First-principles data

With DFT (r2SCAN), we obtain for K2Ti(IO3)6 (space group R-3) a bulk modulus of 28 GPa.
Calculations on CaCrTi(PO4)3 (space group R3c) with r²SCAN+U yield a bulk modulus of 140 GPa.
With DFT (r2SCAN), we obtain for neodymium oxysulfide (Nd2O2S) (space group P-3m1) a bulk modulus of 115 GPa.
With DFT (r2SCAN), we obtain for Sr2Rh3PtGe4 (space group P-4m2) a bulk modulus of 113 GPa.
Calculations on Ti2Ir3Zn2 (space group C2/m) with DFT (r2SCAN) yield a bulk modulus of 162 GPa.
With r²SCAN+U, we obtain for BiCoIrO6 (space group P4_2nm) a bulk modulus of 167 GPa.
With DFT (r2SCAN), we obtain for YRu4Sn6 (space group I-42m) a bulk modulus of 131 GPa.
Measurements on Mn2In2O7 (Fd-3m) find a bulk modulus of 240 GPa (powder, high-pressure X-ray diffraction). With r²SCAN+U, we obtain for pyrochlore Mn2In2O7 a bulk modulus of 219 GPa.
Calculations on AlV2Te4 (space group Fd-3m) with r²SCAN+rVV10 yield a bulk modulus of 62 GPa.
Calculations on Ir4ZnAl3 (space group Pmmm) with DFT (r2SCAN) yield a bulk modulus of 247 GPa.
Experimentally, CaZrO3 (GdFeO3-type perovskite, Pnma) has a bulk modulus of 154 GPa (isothermal, from high-pressure compression). With DFT (r2SCAN), we obtain for CaZrO3 (space group P4mm) a bulk modulus of 122 GPa.
When MnF2 (rutile, P42/mnm) is measured, the bulk modulus is 89.81 GPa (298 K, adiabatic, Hill average from single-crystal elastic constants, ultrasonic pulse). With r²SCAN+U, we obtain for MnF2 (space group Fm-3m) a bulk modulus of 116 GPa.
Calculations on EuAuGe (space group Imm2) with DFT (r2SCAN) yield a bulk modulus of 72 GPa.
Calculations on Cu3SbS4 (space group P-43m) with DFT (r2SCAN) yield a bulk modulus of 77 GPa.
Calculations on Sc4Co3Zn (space group P4/mmm) with DFT (r2SCAN) yield a bulk modulus of 92 GPa.
With r²SCAN+rVV10, we obtain for Sr2MnAlTe5 (space group Cmc21) a bulk modulus of 26 GPa.
Calculations on Sc3Cu2Zn4 (space group C2/m) with DFT (r2SCAN) yield a bulk modulus of 92 GPa.
With DFT (r2SCAN), we obtain for TiPd2Au2 (space group C2/m) a bulk modulus of 177 GPa.
With DFT (r2SCAN), we obtain for K3Mo2O7Br (space group P63/mmc) a bulk modulus of 29 GPa.
Calculations on La2CoHfO6 (space group P2_1/c) with r²SCAN+U yield a bulk modulus of 159 GPa.
With DFT (r2SCAN), we obtain for V2MnGe (space group Ama2) a bulk modulus of 138 GPa.
With DFT (r2SCAN), we obtain for titanium(III) sulfide (Ti2S3) (space group R-3) a bulk modulus of 85 GPa.
With DFT (r2SCAN), we obtain for cubic Sr2Si (space group Fm-3m) a bulk modulus of 31 GPa.
Calculations on GeVMoO6 (space group Pc) with r²SCAN+U yield a bulk modulus of 243 GPa.